Simulation summary

Compound; Symmetry; Theory; Result; observed
chalcopyrite zinc tin arsenide; -; r2SCAN+rVV10; "computed E_g^dir 0.38 eV; computed E_g (with SOC) 0.27 eV"; band gap = 0.59 eV (single crystal), band gap = 0.73 eV (chalcopyrite, 300 K)
tetragonal barium chloroiodide (BaICl); P4/nmm, no. 129; DFT-HSE06; computed E_g^dir 4.59 eV; -
cubic Cl4Hg3O; P213, no. 198; DFT-HSE06; "computed E_g^dir 2.97 eV; computed E_g (with SOC) 2.66 eV"; -
InSe3; P1; DFT-HSE06; "computed E_g^dir 1.61 eV; computed E_g (with SOC) 1.48 eV"; -
hexagonal monosodium phosphoramidate (NaPO3NH3); P63, no. 173; DFT-HSE06; computed E_g^dir 7.06 eV; -
tetragonal magnesium zinc selenide MgZnSe2; I-42d, no. 122; DFT-HSE06; "computed E_g^dir 3.01 eV; computed E_g (with SOC) 2.88 eV"; -
rhombohedral rubidium tin oxide Rb2Sn2O3; R-3m, no. 166; DFT-HSE06; computed E_g^dir 1.74 eV; -
Mg4VO5; C2/m; DFT-HSE06; "computed E_g^dir 3.43 eV; mass density 4.02 g/cc; formation energy with respect to competing phases 1 meV atom⁻¹"; -
cubic Cl6H8N2Ti; Fm-3m, no. 225; DFT-HSE06; computed E_g^dir 3.39 eV; -
triclinic ClLuMoO4; P-1, no. 2; DFT-HSE06; "computed E_g^dir 4.56 eV; mass density 5.19 g/cc; formation energy with respect to competing phases 18 meV atom⁻¹"; -
tetragonal mercury zinc sulfide Hg3ZnS4; I-42m, no. 121; r2SCAN+rVV10; computed E_g^dir 0.36 eV; -
rhombohedral Al2B2BaO7; R32, no. 155; DFT-HSE06; "computed E_g^dir 6.42 eV; computed E_g (with SOC) 6.38 eV"; optical gap = 6.19 eV
MgCdZn2Se4; I-42m; DFT-HSE06; "computed E_g^dir 2.35 eV; computed E_g (with SOC) 2.21 eV; mass density 4.78 g/cc; formation energy with respect to competing phases 15 meV atom⁻¹"; -
monoclinic strontium aluminum phosphide Sr3Al2P4; C2/c, no. 15; DFT-HSE06; "computed E_g^dir 1.95 eV; computed E_g (with SOC) 1.95 eV"; -
rhombohedral calcium zirconium nitride CaZrN2; R-3m, no. 166; r2SCANh; "computed E_g^dir 2.10 eV; computed E_g (with SOC) 1.39 eV; mass density 5.00 g/cc; formation energy with respect to competing phases -171 meV atom⁻¹"; -
hexagonal gallium telluride; -; DFT-HSE06; "computed E_g^dir 1.50 eV; computed E_g (with SOC) 0.81 eV"; GaTe (P63/mmc): smallest direct gap = 1.45 eV (film, optical transmission)
La2O2Te; I4/mmm; DFT-HSE06; computed E_g^dir 3.07 eV; -
Cs2BeTe2; Ibam; DFT-HSE06; computed E_g^dir 3.32 eV; -
orthorhombic hafnium tin oxide HfSnO3; Pbam, no. 55; DFT-HSE06; "computed E_g^dir 3.34 eV; mass density 8.12 g/cc; formation energy with respect to competing phases 170 meV atom⁻¹"; -
K2NiF4-type barium orthoplumbate; -; DFT-HSE06; computed E_g^dir 3.15 eV; -
triclinic B4La2O9; P-1, no. 2; DFT-HSE06; "computed E_g^dir 6.92 eV; mass density 5.00 g/cc; formation energy with respect to competing phases 5 meV atom⁻¹"; -
tetragonal AlCuSe4Si; I-4, no. 82; DFT-HSE06; "computed E_g^dir 2.25 eV; mass density 4.50 g/cc; formation energy with respect to competing phases 50 meV atom⁻¹"; AlCuSe4Si (tetragonal): density = 4.23 g/cm³
delta-phase Hf3Lu4O12; -; DFT-HSE06; computed E_g^dir 6.04 eV; -
tetragonal calcium tin telluride Ca3SnTe4; P4/mmm, no. 123; DFT-PBEsol; computed E_g^dir 0.60 eV; -